formula; space group; case; experiment; theory; remark; cell volume per atom [Å3/atom]
YZn3Ni2; Cmmm; -; -; r2SCAN; -; 15
BeSiBiSb; Cc; -; -; HSE06; -; 26
GaBNAs; P-6m2; -; -; PET-OMAD-S+D3(BJ) (machine-learned potential); -; 15
cadmium carbodiimide (CdCN2); R-3m; under biaxial strain of -1.5% in the (11-20) plane; unstrained CdCN2 (R-3m): volume = 13.10 Å³/atom (diffraction); r2SCAN; -; 13
Ga3AlP4; P-4m2; under biaxial strain of -1.5% in the (001) plane; -; PBEsol; -; 20
Au3SnSb2; Fmmm; -; -; HSE06; -; 23
Sr3AsP; P3m1; -; -; PET-MAD-S 1.6 (machine-learned potential); doubtful: it relaxed to a cell whose proportions differ from the given one's by over 8%; 32
Ir2PtNi; Pmmm; -; -; r2SCAN; -; 14
GdSiO; C2/m; uniaxially strained by -2% along [11-20]; -; MACE-MPA-0 (machine-learned potential); -; 18
calcium fluorotitanate (CaTiF6); Fm-3m; uniaxially strained by +2% along [110]; unstrained CaTiF6 (R-3m): volume = 16.99 Å³/atom (diffraction); SevenNet-l3i5 (machine-learned potential); -; 18
Ag2Ga2SeSTe2; C2; -; -; LDA; -; 25
SrZnC2O6; R-3; under biaxial strain of -0.75% in the (10-10) plane; -; BLYP; -; 12
SrPbBrCl3; Pmm2; -; -; r2SCAN; -; 30
Sn3Cu2In; P-6m2; -; -; PET-OMat-S (machine-learned potential); -; 22
ZrTa3C4; I4/mmm; -; -; r2SCAN; -; 12
Ti3CuZn2; P4mm; -; -; PBEsol; -; 15
MgZnO2; R-3m; -; -; PET-MAD-S 1.6 (machine-learned potential); -; 10
AlInN2; P-4m2; -; -; PBEsol; -; 13
CaRuO4; I4_1/a; -; -; PBEsol; -; 13
RbSnSb; R3m; -; -; WC; -; 38
Zn3V2O8; P-1; -; -; LDA; -; 12
HfS2; Pbca; -; -; r2SCAN; -; 20
BAl4PSb4; R3m; -; -; r²SCAN+SOC; -; 25
RbPtO6I; P312; under biaxial strain of -1.6% in the (11-20) plane; -; r2SCAN; -; 16
Ti2ZrC; C2/m; -; -; rev-vdW-DF2; -; 15
Lu3S4; C2/m; -; -; r2SCAN; -; 22
InGa2P2As; I-4m2; at 1.5 GPa; -; r2SCAN; -; 22
ZrHf3CN3; Amm2; -; -; TM; -; 12
Nb3Cu2; I4/mmm; -; -; r²SCAN+SOC; -; 16
SnBi2Se2Te2; R3m; under biaxial strain of -1.6% in the (0001) plane; -; rVV10; -; 32
NbRh2Al3; P4/mmm; under biaxial strain of -2% in the (001) plane; -; HSE06; -; 14
K2GeAs2; Ibam; -; volume = 30.58 Å³/atom (diffraction); PBEsol; -; 30